K2C3O3N3H (Cmcm): theory against experiment

### Band gap
| source | value | notes |
|---|---|---|
| r²SCAN | 4.94 eV | calculated |
| HSE06 | 5.89 eV | calculated |
| lab | 4.94 eV | optical gap, UV absorption cut-off edge |

### Volume
| source | value | notes |
|---|---|---|
| r²SCAN | 12.37 Å³/atom | calculated |
| lab | 12.28 Å³/atom | 150 K, diffraction |
| lab | 12.45 Å³/atom | 293 K, diffraction |